crystal, symmetry, system, theory, remark, result, measured
Al1 Ga1 N1 P1, "R3m, No. 160", under 5 GPa, r2SCAN, -, calculated band-gap energy 0.00 eV, -
B2 BeNi, -, +0.8% biaxial strain parallel to (001), PET-MAD-S 1.6 (machine-learned potential), -, strain energy 1.099 meV per atom; ⟨σ∥⟩ (tension positive) 2.464 GPa, -
Ni2InSn, P4mm, at 4 GPa, optB88-vdW, -, average DOS within approximately ±0.2 eV of the Fermi level 0.373 states/eV per atom; mean carrier speed at the Fermi energy 6.250 10⁵ m/s, -
Al2 Cu1 Ni1, "P4/mmm, No. 123", -3% biaxial strain parallel to (110), PBE, -, lowest q = 0 optical phonon frequency ν_opt (minus sign if imaginary) 140.5 1/cm, -
ordered WSe0.25S1.75, "R3m, No. 160", -1% biaxial strain parallel to (0001), GFN1-xTB (tight binding), -, volume 16.8 A^3/atom, -
ordered Si0.5Sn0.5, "P6_3mc, No. 186", -, vdW-DF-cx, -, volume 27.3 A^3/atom, -
O2 Si1, "Cc, No. 9", uniaxial strain ∥ [010]: -3.6%, PBEsol, doubtful, hole eff. mass (directional harmonic avg.) 2.430 m₀, -
Mo1 Ni1 Si1, "F-43m, No. 216", -, PBEsol, -, formation enthalpy -0.01 eV atom⁻¹, -
ordered Ga0.5Al0.5Sb, "P3m1, No. 156", +1% biaxial strain parallel to (11-20), PBE+D3(BJ), doubtful: the gap is so narrow that the bands may be crossed or inverted, calculated smallest direct gap 0.106 eV, -
Ag7 O12 V5, "C2, No. 5", -, PBE+U, -, net spin moment 0.33 μB per atom, -
Al1 O4 P1, "I-4, No. 82", -2% biaxial strain parallel to (001), r2SCAN, -, volume 14.9 A^3/atom, unstrained Al1 O4 P1 (I-4): volume = 12.94 Å³/atom (diffraction)
N1 Zr1, "Fm-3m, No. 225", lattice parameters set to NbN values, PBEsol, -, average DOS within approximately ±0.2 eV of the Fermi level 0.285 states/eV per atom; isotropic shear modulus μ (Hill approximation) 210.9 GPa; VRH Young's modulus 544.7 GPa; c11 974.8 GPa; c12 165.9 GPa; c44 132.0 GPa, "unstrained N1 Zr1 (cubic rocksalt, Fm-3m): shear modulus = 157 GPa; unstrained N1 Zr1 (fcc, Fm-3m): Young's modulus = 510 GPa; unstrained N1 Zr1 (rock salt, Fm-3m): C11 = 471 GPa, C12 = 88 GPa, C44 = 138 GPa"